First-principles data

DFT-r2SCAN gives Sr3(AsO4)2 (R-3m) an average volume per atom of 14 Å³ per atom.

DFT-r2SCAN gives orthorhombic CaO6Pt3 (No. 65) an average volume per atom of 12 Å³ per atom.

DFT-r2SCAN predicts that pyrite-type N2Pt has an average volume per atom of 9 Å³ per atom.

DFT-r2SCAN predicts that rhombohedral Ba3O8Ta2 (No. 166) has an average volume per atom of 17 Å³ per atom.

DFT-r2SCAN gives rhombohedral Cr3Cu2S8Ta (No. 166) an average volume per atom of 18 Å³ per atom.

DFT-r2SCAN predicts that hexagonal P3YZn3 (No. 194) has an average volume per atom of 19 Å³ per atom.

DFT-r2SCAN predicts that K4P2O7 (P63/mmc) has an average volume per atom of 17 Å³ per atom.

DFT-r2SCAN gives triclinic Na2HPO4·H2O (No. 2) an average volume per atom of 10 Å³ per atom.

Measurements on La3AgSiSe7 (P63) find a volume of 24.16 Å³/atom (diffraction). DFT-r2SCAN gives La3AgSiSe7 (P63) an average volume per atom of 26 Å³ per atom.

DFT-r2SCAN gives orthorhombic O5SnSr2Zn (No. 36) an average volume per atom of 14 Å³ per atom.

Measurements on Lu2MgS4 (Fd-3m) find a volume of 23.44 Å³/atom (diffraction). DFT-r2SCAN gives cubic Lu2MgS4 (No. 227) an average volume per atom of 23 Å³ per atom.

DFT-r2SCAN gives Sc6Te2S (C2/m) an average volume per atom of 22 Å³ per atom.

DFT-r2SCAN predicts that orthorhombic CoPV (No. 62) has an average volume per atom of 11 Å³ per atom.

DFT-r2SCAN gives orthorhombic BaO3Sn2 (No. 63) an average volume per atom of 21 Å³ per atom.

r²SCAN+rVV10 predicts that orthorhombic GeLa3Se6 (No. 36) has an average volume per atom of 30 Å³ per atom.

DFT-r2SCAN gives monoclinic Cu2K2S4Th (No. 12) an average volume per atom of 23 Å³ per atom.

r²SCAN+rVV10 gives tetragonal AlKTe2 (No. 140) an average volume per atom of 32 Å³ per atom.

Experiment gives AsCa3N (Pnma) a volume of 21.45 Å³/atom (diffraction). DFT-r2SCAN predicts that cubic AsCa3N (No. 221) has an average volume per atom of 21 Å³ per atom.

In the lab, MnS (F-43m) shows a volume of 21.95 Å³/atom (diffraction). DFT-r2SCAN predicts that zincblende MnS has an average volume per atom of 21 Å³ per atom.

DFT-r2SCAN predicts that monoclinic Ga2O5Ti (No. 15) has an average volume per atom of 10 Å³ per atom.

r²SCAN+rVV10 gives KAlH4P4O14 (P-1) an average volume per atom of 11 Å³ per atom.

In experiments on Li3P (P63/mmc), the volume is 14.63 Å³/atom (167 K, diffraction). DFT-r2SCAN predicts that Na3As-type Li3P has an average volume per atom of 15 Å³ per atom.

DFT-r2SCAN gives hexagonal AsBO3Sr3 (No. 194) an average volume per atom of 20 Å³ per atom.

r²SCAN+U predicts that Sr3CaMnO6 (R-3c) has an average volume per atom of 14 Å³ per atom.